Simulation summary

Compound & Space group & Theory & Result & experiment \\
\hline
tetragonal Zr$_8$ZnN$_4$ & #87 & r2SCAN meta-GGA & bare plasma frequency ω$_{pl}$ 2.37 eV; root-mean-square Fermi velocity 2.39 ×10⁵ m/s; λ × ρ$_0$ 23.6 ×10⁻¹⁶ Ω m²; minimum plasma frequency 1.69 eV; largest intraband plasma frequency 3.35 eV; ρ × λ (best axis) 12.9 ×10⁻¹⁶ Ω m² & - \\
orthorhombic GaNiDy & #62 & r2SCAN meta-GGA & bare plasma frequency ω$_{pl}$ 3.43 eV; root-mean-square Fermi velocity 3.73 ×10⁵ m/s; λ × ρ$_0$ 16.6 ×10⁻¹⁶ Ω m²; minimum plasma frequency 2.77 eV; largest intraband plasma frequency 3.94 eV; ρ × λ (best axis) 13.0 ×10⁻¹⁶ Ω m² & - \\
tetragonal RhLa$_2$Ca$_2$ & #123 & r2SCAN meta-GGA & bare plasma frequency ω$_{pl}$ 2.81 eV; root-mean-square Fermi velocity 3.58 ×10⁵ m/s; λ × ρ$_0$ 24.1 ×10⁻¹⁶ Ω m²; minimum plasma frequency 2.67 eV; largest intraband plasma frequency 2.88 eV; ρ × λ (best axis) 23.3 ×10⁻¹⁶ Ω m² & - \\
orthorhombic AuSr$_3$Si$_2$ & #62 & r2SCAN meta-GGA & bare plasma frequency ω$_{pl}$ 1.83 eV; root-mean-square Fermi velocity 2.79 ×10⁵ m/s; λ × ρ$_0$ 44.7 ×10⁻¹⁶ Ω m²; minimum plasma frequency 0.69 eV; largest intraband plasma frequency 2.94 eV; ρ × λ (best axis) 18.9 ×10⁻¹⁶ Ω m² & - \\
orthorhombic Ga$_3$Cu$_2$Hf$_2$ & #63 & r2SCAN meta-GGA & bare plasma frequency ω$_{pl}$ 3.10 eV; root-mean-square Fermi velocity 5.23 ×10⁵ m/s; λ × ρ$_0$ 28.4 ×10⁻¹⁶ Ω m²; minimum plasma frequency 2.43 eV; largest intraband plasma frequency 3.93 eV; ρ × λ (best axis) 18.5 ×10⁻¹⁶ Ω m² & - \\
NiZn & C2/m & r2SCAN meta-GGA & bare plasma frequency ω$_{pl}$ 5.67 eV; root-mean-square Fermi velocity 5.50 ×10⁵ m/s; λ × ρ$_0$ 9.08 ×10⁻¹⁶ Ω m²; minimum plasma frequency 5.18 eV; largest intraband plasma frequency 6.49 eV; ρ × λ (best axis) 7.95 ×10⁻¹⁶ Ω m² & - \\
orthorhombic Pd$_2$Hf$_3$N & #65 & r2SCAN meta-GGA & bare plasma frequency ω$_{pl}$ 3.74 eV; root-mean-square Fermi velocity 3.64 ×10⁵ m/s; λ × ρ$_0$ 14.5 ×10⁻¹⁶ Ω m²; minimum plasma frequency 3.39 eV; largest intraband plasma frequency 4.27 eV; ρ × λ (best axis) 11.5 ×10⁻¹⁶ Ω m² & - \\
Zr2PdZn2 & P4/mbm & r2SCAN meta-GGA & bare plasma frequency ω$_{pl}$ 3.35 eV; root-mean-square Fermi velocity 3.30 ×10⁵ m/s; λ × ρ$_0$ 15.2 ×10⁻¹⁶ Ω m²; minimum plasma frequency 2.37 eV; largest intraband plasma frequency 4.72 eV; ρ × λ (best axis) 7.64 ×10⁻¹⁶ Ω m² & - \\
tetragonal Bi$_4$La$_5$Sb & #87 & r²SCAN+rVV10 & bare plasma frequency ω$_{pl}$ 1.02 eV; root-mean-square Fermi velocity 4.26 ×10⁵ m/s; λ × ρ$_0$ 209 ×10⁻¹⁶ Ω m² & - \\
tetragonal Ga$_2$Ir$_2$Ba & #139 & r2SCAN meta-GGA & bare plasma frequency ω$_{pl}$ 2.58 eV; root-mean-square Fermi velocity 5.07 ×10⁵ m/s; λ × ρ$_0$ 42.1 ×10⁻¹⁶ Ω m²; minimum plasma frequency 2.36 eV; largest intraband plasma frequency 2.69 eV; ρ × λ (best axis) 41.4 ×10⁻¹⁶ Ω m² & - \\
tetragonal CoCrBaP$_2$ & #119 & r2SCAN meta-GGA & bare plasma frequency ω$_{pl}$ 1.99 eV; root-mean-square Fermi velocity 2.64 ×10⁵ m/s; λ × ρ$_0$ 35.8 ×10⁻¹⁶ Ω m²; minimum plasma frequency 1.23 eV; largest intraband plasma frequency 2.28 eV; ρ × λ (best axis) 28.1 ×10⁻¹⁶ Ω m² & - \\
rhombohedral ScY$_3$La$_4$Te$_8$ & #166 & r²SCAN+rVV10 & bare plasma frequency ω$_{pl}$ 4.56 eV; root-mean-square Fermi velocity 6.17 ×10⁵ m/s; λ × ρ$_0$ 15.6 ×10⁻¹⁶ Ω m²; minimum plasma frequency 4.48 eV; largest intraband plasma frequency 4.70 eV; ρ × λ (best axis) 14.6 ×10⁻¹⁶ Ω m² & - \\
Mn & R3c & r2SCAN meta-GGA & bare plasma frequency ω$_{pl}$ 1.17 eV; root-mean-square Fermi velocity 1.23 ×10⁵ m/s; λ × ρ$_0$ 48.7 ×10⁻¹⁶ Ω m²; minimum plasma frequency 1.13 eV; largest intraband plasma frequency 1.26 eV; ρ × λ (best axis) 43.8 ×10⁻¹⁶ Ω m² & - \\
tetragonal Au$_4$MgSr$_2$Si$_3$ & #115 & r2SCAN meta-GGA & bare plasma frequency ω$_{pl}$ 4.90 eV; root-mean-square Fermi velocity 6.75 ×10⁵ m/s; λ × ρ$_0$ 15.2 ×10⁻¹⁶ Ω m²; minimum plasma frequency 4.88 eV; largest intraband plasma frequency 4.92 eV; ρ × λ (best axis) 14.7 ×10⁻¹⁶ Ω m² & - \\
monoclinic In$_3$Ni$_2$Ba$_2$ & #12 & r2SCAN meta-GGA & bare plasma frequency ω$_{pl}$ 3.03 eV; root-mean-square Fermi velocity 3.86 ×10⁵ m/s; λ × ρ$_0$ 22.9 ×10⁻¹⁶ Ω m²; minimum plasma frequency 2.49 eV; largest intraband plasma frequency 3.58 eV; ρ × λ (best axis) 17.6 ×10⁻¹⁶ Ω m² & - \\
Sr4AuGa & P4/mmm & r²SCAN+rVV10 & bare plasma frequency ω$_{pl}$ 2.94 eV; root-mean-square Fermi velocity 4.36 ×10⁵ m/s; λ × ρ$_0$ 28.6 ×10⁻¹⁶ Ω m²; minimum plasma frequency 1.85 eV; largest intraband plasma frequency 3.35 eV; ρ × λ (best axis) 22.4 ×10⁻¹⁶ Ω m² & - \\
monoclinic Pt$_5$P$_2$ & #15 & r2SCAN meta-GGA & bare plasma frequency ω$_{pl}$ 3.54 eV; root-mean-square Fermi velocity 4.35 ×10⁵ m/s; λ × ρ$_0$ 18.1 ×10⁻¹⁶ Ω m²; minimum plasma frequency 3.06 eV; largest intraband plasma frequency 3.93 eV; ρ × λ (best axis) 14.8 ×10⁻¹⁶ Ω m² & - \\
tetragonal Fe$_3$Ta$_2$Sc & #123 & r2SCAN meta-GGA & bare plasma frequency ω$_{pl}$ 3.17 eV; root-mean-square Fermi velocity 3.31 ×10⁵ m/s; λ × ρ$_0$ 17.5 ×10⁻¹⁶ Ω m²; minimum plasma frequency 3.10 eV; largest intraband plasma frequency 3.20 eV; ρ × λ (best axis) 17.4 ×10⁻¹⁶ Ω m² & - \\
Ti2Co3Si & P63/mmc & r2SCAN meta-GGA & bare plasma frequency ω$_{pl}$ 3.03 eV; root-mean-square Fermi velocity 2.14 ×10⁵ m/s; λ × ρ$_0$ 12.2 ×10⁻¹⁶ Ω m²; minimum plasma frequency 2.75 eV; largest intraband plasma frequency 3.52 eV; ρ × λ (best axis) 9.00 ×10⁻¹⁶ Ω m² & - \\
tetragonal In$_2$Mg$_2$Ac & #139 & r2SCAN meta-GGA & bare plasma frequency ω$_{pl}$ 3.68 eV; root-mean-square Fermi velocity 6.65 ×10⁵ m/s; λ × ρ$_0$ 26.5 ×10⁻¹⁶ Ω m²; minimum plasma frequency 2.98 eV; largest intraband plasma frequency 3.99 eV; ρ × λ (best axis) 24.2 ×10⁻¹⁶ Ω m² & - \\
CaMg3In7 & Cmcm & r2SCAN meta-GGA & bare plasma frequency ω$_{pl}$ 4.77 eV; root-mean-square Fermi velocity 7.70 ×10⁵ m/s; λ × ρ$_0$ 18.3 ×10⁻¹⁶ Ω m²; minimum plasma frequency 3.83 eV; largest intraband plasma frequency 5.86 eV; ρ × λ (best axis) 13.1 ×10⁻¹⁶ Ω m² & - \\
orthorhombic AuYLaSi$_3$ & #69 & r2SCAN meta-GGA & bare plasma frequency ω$_{pl}$ 2.79 eV; root-mean-square Fermi velocity 4.30 ×10⁵ m/s; λ × ρ$_0$ 29.1 ×10⁻¹⁶ Ω m²; minimum plasma frequency 2.47 eV; largest intraband plasma frequency 3.03 eV; ρ × λ (best axis) 24.3 ×10⁻¹⁶ Ω m² & - \\
Mg3Pt12Ge & P4/mmm & r2SCAN meta-GGA & bare plasma frequency ω$_{pl}$ 4.51 eV; root-mean-square Fermi velocity 3.78 ×10⁵ m/s; λ × ρ$_0$ 10.0 ×10⁻¹⁶ Ω m²; minimum plasma frequency 3.69 eV; largest intraband plasma frequency 4.87 eV; ρ × λ (best axis) 8.68 ×10⁻¹⁶ Ω m² & - \\
cubic CoFeV$_6$ & #200 & r2SCAN meta-GGA & bare plasma frequency ω$_{pl}$ 3.22 eV; root-mean-square Fermi velocity 2.79 ×10⁵ m/s; λ × ρ$_0$ 13.8 ×10⁻¹⁶ Ω m² & - \\
TaNb4In & C2/m & r2SCAN meta-GGA & bare plasma frequency ω$_{pl}$ 3.98 eV; root-mean-square Fermi velocity 3.50 ×10⁵ m/s; λ × ρ$_0$ 12.1 ×10⁻¹⁶ Ω m²; minimum plasma frequency 3.09 eV; largest intraband plasma frequency 4.73 eV; ρ × λ (best axis) 8.83 ×10⁻¹⁶ Ω m² & - \\
rock-salt HfN & Fm-3m & r2SCAN meta-GGA & bare plasma frequency ω$_{pl}$ 9.34 eV; root-mean-square Fermi velocity 11.3 ×10⁵ m/s; λ × ρ$_0$ 6.58 ×10⁻¹⁶ Ω m² & HfN (Fm-3m): plasma energy = 7.3 eV (film, 295 K, Drude-Lorentz fit to published optical spectra) \\
tetragonal RhNi$_2$Zr & #123 & r2SCAN meta-GGA & bare plasma frequency ω$_{pl}$ 3.97 eV; root-mean-square Fermi velocity 3.59 ×10⁵ m/s; λ × ρ$_0$ 13.9 ×10⁻¹⁶ Ω m²; minimum plasma frequency 3.88 eV; largest intraband plasma frequency 4.13 eV; ρ × λ (best axis) 11.8 ×10⁻¹⁶ Ω m² & - \\
tetragonal Au$_2$CuSc$_3$ & #123 & r2SCAN meta-GGA & bare plasma frequency ω$_{pl}$ 5.26 eV; root-mean-square Fermi velocity 5.76 ×10⁵ m/s; λ × ρ$_0$ 10.7 ×10⁻¹⁶ Ω m²; minimum plasma frequency 4.76 eV; largest intraband plasma frequency 5.49 eV; ρ × λ (best axis) 9.42 ×10⁻¹⁶ Ω m² & - \\
monoclinic Zn$_4$Ag$_3$Pt$_2$ & #12 & r2SCAN meta-GGA & bare plasma frequency ω$_{pl}$ 6.76 eV; root-mean-square Fermi velocity 10.4 ×10⁵ m/s; λ × ρ$_0$ 12.0 ×10⁻¹⁶ Ω m²; minimum plasma frequency 5.62 eV; largest intraband plasma frequency 7.83 eV; ρ × λ (best axis) 9.15 ×10⁻¹⁶ Ω m² & - \\
orthorhombic AlMgY$_3$ & #63 & r2SCAN meta-GGA & bare plasma frequency ω$_{pl}$ 1.55 eV; root-mean-square Fermi velocity 2.05 ×10⁵ m/s; λ × ρ$_0$ 45.6 ×10⁻¹⁶ Ω m²; minimum plasma frequency 1.36 eV; largest intraband plasma frequency 1.87 eV; ρ × λ (best axis) 34.2 ×10⁻¹⁶ Ω m² & - \\
orthorhombic Fe$_5$Mn$_3$ & #25 & r2SCAN meta-GGA & bare plasma frequency ω$_{pl}$ 2.70 eV; root-mean-square Fermi velocity 2.02 ×10⁵ m/s; λ × ρ$_0$ 15.9 ×10⁻¹⁶ Ω m²; minimum plasma frequency 1.20 eV; largest intraband plasma frequency 3.30 eV; ρ × λ (best axis) 11.2 ×10⁻¹⁶ Ω m² & - \\
hexagonal PdNi$_3$CaB & #191 & r2SCAN meta-GGA & bare plasma frequency ω$_{pl}$ 3.59 eV; root-mean-square Fermi velocity 4.11 ×10⁵ m/s; λ × ρ$_0$ 17.1 ×10⁻¹⁶ Ω m²; minimum plasma frequency 3.40 eV; largest intraband plasma frequency 3.94 eV; ρ × λ (best axis) 15.5 ×10⁻¹⁶ Ω m² & - \\